DFT results

When MoVSe4 [P-6m2] is calculated with rev-vdW-DF2, the total magnetic moment per atom is 0.1 μB per atom.

We ran DFT-LDA on Li2NbBiO6 [R3] and found that its Debye temperature from elastic constants is 347.8 K.

When Cs2FeCdGe6N6 [Fm-3m] is calculated with DFT (PBE), the reciprocal of the direction-averaged inverse hole effective mass is 0.942 m_0.

When CdSiBi2 [P3m1] is calculated with DFT (PBE) (remark: doubtful), the electronic density of states near the Fermi level (within about 0.2 eV) is 0.444 states/eV per atom.

We ran DFT-LDA on rocksalt magnesium oxide (+0.8% isotropic strain within the (001) plane) and found that its calculated energy gap is 4.7 eV. Experiment gives unstrained MgO (Fm-3m) a band gap of 7.8 eV.

We ran DFT (PBEsol) on TiMoB3 [Cmcm] and found that its electronic density of states near the Fermi level (within about 0.2 eV) is 0.399 states/eV per atom.

We ran SevenNet-0 (machine-learned potential) on NbWMo2 [Fm-3m] and found that its volume is 16 Å^3/atom.

We ran SevenNet-0 (machine-learned potential) on wurtzite zinc sulfide [P6_3mc] (remark: without LO-TO splitting) and found that its highest Γ-point phonon frequency is 297 1/cm. In the lab, ZnS (F-43m) shows a highest zone-centre phonon of 277 cm⁻¹ (Raman scattering at room temperature).

When HoFe6Ge6 [Cmcm] is calculated with DFT (PBE), the formation energy from the elements is -0.3 eV atom⁻¹.

We ran HSE06 hybrid DFT on manganese selenate (MnSeO4) [Cmcm] (ferromagnetic configuration) and found that its maximum local spin moment is 4.596 μB. Experiment gives MnSeO4 (α, NiSO4 type, Cmcm) an ordered moment of 4.76 μB (for Mn, 5 K, neutron diffraction).

When Ge3Si [P3m1] (-2.25% biaxial strain in the (0001) plane, other dimensions held) is calculated with GFN1-xTB (tight binding), the strain energy is 14.74 meV/atom and the mean in-plane normal stress in the tension-positive convention is -4.649 GPa.

We ran HSEsol on alpha-quartz silica [P3_221] and found that its calculated Eg (direct) is 7.940 eV. When SiO2 (P42/mnm) is measured, the optical gap is 8.75 eV (single crystal, 290 K, optical absorption threshold).

When ZrPt3Se8 [P2/m] (-0.8% isotropic strain within the (001) plane) is calculated with PBE+D3(BJ), the electronic density of states near the Fermi level (within about 0.4 eV) is 0.254 states/eV per atom, the strain energy is 1.105 meV/atom and the mean in-plane normal stress in the tension-positive convention is -1.041 GPa.

When an isolated sheet of GeTaVS6 is calculated with SCAN, the calculated energy gap is 0.3 eV.

We ran DFT (PBEsol) on an isolated sheet of PbTiBr6 and found that its calculated Eg (direct) is 1.416 eV.

We ran LAK on BiMn2VO7 [Cm] (-2% isotropic strain within the (001) plane) and found that its electron band mass is 1.43 m_0.